Computed values

PBE gives a (0001)-oriented surface of ilmenite-type ZnSnO3 (space group #148) (film 9.5 angstroms in thickness) an ionization potential (IP) of 6.86 eV.
r2SCAN predicts that an isolated sheet of In6Se5S (space group #8) (2-layer) (remark: doubtful) has an ionization potential (IP) of 6.00 eV.
HSE06@PBE predicts that a (100)-oriented surface of β-Ga2O3 (film 11.9 angstroms in thickness) has an ionization potential (IP) of 8.37 eV.
rev-vdW-DF2 gives an isolated sheet of molybdomenite (PbSeO3) (2-layer) an ionization potential (IP) of 6.09 eV.
In experiments on the (110) surface of GaP (F-43m), the ionisation energy is 6.01 eV ((110) face). PBE gives the (110) surface of zinc-blende GaP (space group F-43m) (3.9 Å film) an ionization potential (IP) of 5.61 eV.
LDA gives the (110) surface of chalcopyrite CdGeAs2 (space group I-42d) (8.4 Å film) an ionization potential (IP) of 5.21 eV.
HSE06 predicts that an isolated sheet of Sb4S3Se3 has an ionization potential (IP) of 5.61 eV.
When TiO2 (anatase, I41/amd) is measured, the ionisation energy is 7.3 eV (valence band maximum relative to vacuum). RPBE gives a (010)-oriented surface of TiO2 (space group #62) (film 3.8 angstroms in thickness) an ionization potential (IP) of 7.69 eV.
PBE gives the (100) surface of Al5P3Sb2 (space group I-4m2) (4.1 Å film) an ionization potential (IP) of 5.09 eV.
In the lab, InAs (F-43m) shows an ionisation energy of 5.31 eV (photothreshold). PBEsol gives a (10-10)-oriented surface of wurtzite InAs (space group #186) (film 7.4 angstroms in thickness) an ionization potential (IP) of 4.92 eV.
PBEsol gives a (110)-oriented surface of SnGeO4 (space group #109) (film 6.9 angstroms in thickness) an ionization potential (IP) of 8.07 eV.
r2SCAN gives a (100)-oriented surface of In3PAsSb (space group #44) (film 10.9 angstroms in thickness) an ionization potential (IP) of 4.86 eV.
As measured, Nb2O5 (phase not stated) has an ionisation energy of 7.79 eV. PBEsol gives a (010)-oriented surface of Nb2O5 (space group #59) (film 19.3 angstroms in thickness) an ionization potential (IP) of 5.80 eV.
PBEsol predicts that the (100) surface of ZrO2 (space group P42/nmc) (10.8 Å film) has an ionization potential (IP) of 5.82 eV.
PBEsol gives a (110)-oriented surface of GeSiO4 (space group #20) (film 15.2 angstroms in thickness) an ionization potential (IP) of 8.26 eV.
PBE predicts that the (11-20) surface of Hg2Zn2Se2TeS (space group R3m) (10.7 Å film) has an ionization potential (IP) of 5.41 eV.
PBE predicts that a (010)-oriented surface of Ca2SnO4 (space group #55) (film 9.7 angstroms in thickness) has an ionization potential (IP) of 5.10 eV.
WC predicts that an isolated sheet of ScBi2SbTe6 (space group #8) (2-layer) (remark: doubtful) has an ionization potential (IP) of 4.37 eV.
r2SCAN+D3(BJ)-ATM predicts that a (010)-oriented surface of ScCu3In2O6 (space group #12) (film 14.8 angstroms in thickness) has an ionization potential (IP) of 4.27 eV.
PBE predicts that a (11-20)-oriented surface of GaAlO3 (space group #161) (film 4.9 angstroms in thickness) has an ionization potential (IP) of 6.82 eV.
PBE predicts that the (010) surface of AgBiS (space group Pnma) (4.4 Å film) has an ionization potential (IP) of 5.05 eV.
As measured, the (10-10) surface of ZnO (P63mc) has an ionisation energy of 7.82 eV ((10-10) face). HSE06@PBE gives a (10-10)-oriented surface of wurtzite ZnO (space group #186) (film 11.2 angstroms in thickness) an ionization potential (IP) of 7.31 eV.
PBEsol gives a (11-20)-oriented surface of Ga2NAs (space group #156) (film 7.1 angstroms in thickness) an ionization potential (IP) of 4.98 eV.
PBE predicts that a (110)-oriented surface of zinc blende HfC (film 7.1 angstroms in thickness) has an ionization potential (IP) of 3.31 eV.
r2SCAN+D3(BJ) predicts that a (001)-oriented surface of rock salt CdO (film 7.1 angstroms in thickness) has an ionization potential (IP) of 4.99 eV.
LDA predicts that an isolated sheet of WO2Br2 (space group #51) (2-layer) has an ionization potential (IP) of 6.96 eV.
r2SCAN+D3(BJ)-ATM predicts that an isolated sheet of Zr4N4Cl3Br (remark: doubtful) has an ionization potential (IP) of 6.80 eV.
PBEsol+D3(BJ) gives a sheet of BiSbSeTe2 (space group C2/m) (1 layer) an ionization potential (IP) of 5.01 eV.
As measured, AlN (P63mc) has an ionisation energy of 9.5 eV (air-exposed epitaxial film, unchanged after sputter and anneal, synchrotron ARUPS). PBEsol gives the (10-10) surface of wurtzite AlN (space group P63mc) (5.4 Å film) an ionization potential (IP) of 5.76 eV.
PBE+D3 predicts that an isolated sheet of CdCl2 (space group #115) (3-layer) has an ionization potential (IP) of 7.82 eV.
PBEsol gives an isolated sheet of Al4TeSeS2 (remark: doubtful) an ionization potential (IP) of 5.29 eV.
PBE gives a (010)-oriented surface of Al3BP4 (space group #8) (film 9.3 angstroms in thickness) an ionization potential (IP) of 5.48 eV.